First-principles data

compound; symmetry; case; method; cell volume per atom [Å^3/atom]; experiment
Nb6InPb; Pm-3; +1.5% equibiaxial strain in (001); PET-OMAD-S (machine-learned potential); 19; -
LiAu2Sb2; I4/mmm; -; r2SCAN; 25; -
TiCo6Ge6; P6/mmm; -2% biaxial strain in the (11-20) plane; MACE-MPA-0 (machine-learned potential); 13; -
NaLaSn2O6; Fm-3m; P = 12 GPa; PET-MAD-S 1.6 (machine-learned potential); 12; -
LaFeSi; P4/nmm; -0.5% uniaxial strain along [110]; PBE; 20; -
InGaN2; P-4m2; -0.5% biaxial strain in the (001) plane; PET-OMAD-S (machine-learned potential); 13; -
CdHgSSe; P3m1; +1.6% uniaxial strain along [0001]; PBEsol+D3; 26; -
β-AgI; P63mc; -; PBE; 36; volume = 34.03 Å³/atom (diffraction)
Cu5NiSn2; Pmm2; -; MACE-MPA-0 (machine-learned potential); 14; -
γ-Si3N4; Fd-3m; -1% biaxial strain in the (001) plane; GFN1-xTB (tight binding); 9; unstrained Si3N4 (P63/m): volume = 10.39 Å³/atom (200 K, diffraction)
CuPbAs; P42/mmc; -; r2SCAN; 27; -
TiRu3Al6; Amm2; +2% equibiaxial strain in (010); r2SCAN; 14; -